First-principles data

## Ge2OF2 (C2/m, #12)
vdW-DF-cx results
volume: 16 Å³/atom

## W4SeS7 (Cm, #8), -1% equibiaxial strain in (100)
r²SCAN+D3(BJ) results
hole mass (harmonic mean over directions): 0.712 m_e
energy relative to the unstrained cell: 3.870 meV/atom
mean in-plane stress, positive in tension: -3.243 GPa

## mackinawite (FeS) (P4/nmm), on the lattice of FeSe
rVV10 results
remark: doubtful
bulk modulus: 22 GPa
experiment: unstrained FeS (troilite, P-62c): bulk modulus = 82 GPa (single crystal, 298 K, DAC XRD compression)

## SnZrSe4, 2D sheet, in-plane uniaxial ε = +2%, ⊥ shortest lattice translation
r²SCAN results
work function: 6.1 eV

## Hf2TiSnS8, sheet
r²SCAN results
electron affinity: 5.8 eV

## Sn2Cs2Cl3I3 (P-4m2, #115)
PET-OMAD-S (machine-learned potential) results
volume: 40 Å³/atom

## HfGe2SiO8 (P3, #143), -1.2% equibiaxial strain in (0001)
PBE results
volume: 20 Å³/atom

## full-Heusler Co2FeGe, at 2.5 gigapascals
LDA results
net moment: 1.3 μB/atom
experiment: Co2FeGe (Fm-3m) at ambient pressure: saturation moment per atom = 1.498 μB (polycrystal, saturation magnetization)

## Au5Sr (P6/mmm, #191), under uniaxial strain of +1.5% in the [0001] direction
PET-OMat-S (machine-learned potential) results
volume: 22 Å³/atom
experiment: unstrained Au5Sr (P6/mmm): volume = 21.10 Å³/atom (diffraction)

## CuSiSb2 (P4/mmm, #123), at 6 gigapascals
rSCAN results
volume: 19 Å³/atom

## NiPtCoFe (Pmmm, #47), (010) in-plane biaxial strain of +1.6%, no out-of-plane cell relaxation
EAM (force field) results
energy relative to the unstrained cell: 6.948 meV/atom
mean in-plane stress, positive in tension: 5.720 GPa

## ZrO2 (P42/nmc)
PBEsol results
elastic constant C33: 311.5 GPa
elastic constant C44: 34.17 GPa
Poisson's ratio (Hill average): 0.322
longitudinal speed of sound in a polycrystal: 6.905 km/s
transverse speed of sound in a polycrystal: 3.536 km/s
elastic Debye temperature: 528.7 K
experiment: Poisson's ratio = 0.32 (tetragonal, ceramic); ZrO2 (phase not stated): longitudinal speed of sound = 7020 m/s (ceramic, sample density 5.70 g/cm3), transverse speed of sound = 3660 m/s (ceramic, sample density 5.70 g/cm3)

## Nb2LiNaSe6 (R32, #155)
revPBE results
remark: doubtful: it includes the strain energy of another functional's geometry
energy of formation: -0.6 eV/atom

## defect chalcopyrite CdIn2Te4 (I-4), +0.8% uniaxial strain along [001]
SevenNet-l3i5 (machine-learned potential) results
energy relative to the unstrained cell: 0.135 meV/atom
uniaxial stress, positive in tension: 0.141 GPa

## GeSi3O8 (C2/m, #12), (100) in-plane biaxial strain of +3%, no out-of-plane cell relaxation
PBE results
hole mass (harmonic mean over directions): 1.360 m_e
mean in-plane stress, positive in tension: 17.76 GPa

## rubidium graphite (P6/mmm, #191), (0001) in-plane biaxial strain of +3%, no out-of-plane cell relaxation
PBE+D3(BJ) results
density of states within about 0.2 eV of the Fermi level: 0.243 states/eV per atom

## V2RuCoSi2 (R-3m), -1.5% biaxial strain in the (0001) plane, other dimensions held
PBE results
density of states within about 0.2 eV of the Fermi level: 0.912 states/eV per atom

## α-tungsten trioxide (P4/nmm, #129), +1.6% equibiaxial strain in (001)
GW (G0W0@PBE) results
computed band gap: 1.0 eV
experiment: unstrained WO3 (P21/c): band gap = 2.8 eV (approximate)

## TaWS2Se2, sheet
PW91 results
work function: 5.6 eV

## GaSbSe2Te (R3m, #160)
PET-MAD-S 1.6+D3(BJ) (machine-learned potential) results
volume: 26 Å³/atom

## AlHfC2 (P4/mmm, #123)
TPSS results
energy of formation: -0.2 eV/atom

## TaNbP2 (Imm2), +0.5% biaxial strain in the (010) plane
PET-OMat-S (machine-learned potential) results
volume: 16 Å³/atom

## PdPtRb4F12 (R-3m, #166)
PBE0@PBE results
computed smallest direct gap: 4.559 eV

## GaSc2N3 (P-3m1, #164), using the Sc2InN3 cell parameters
GW (G0W0@PBE) results
computed smallest direct gap: 2.857 eV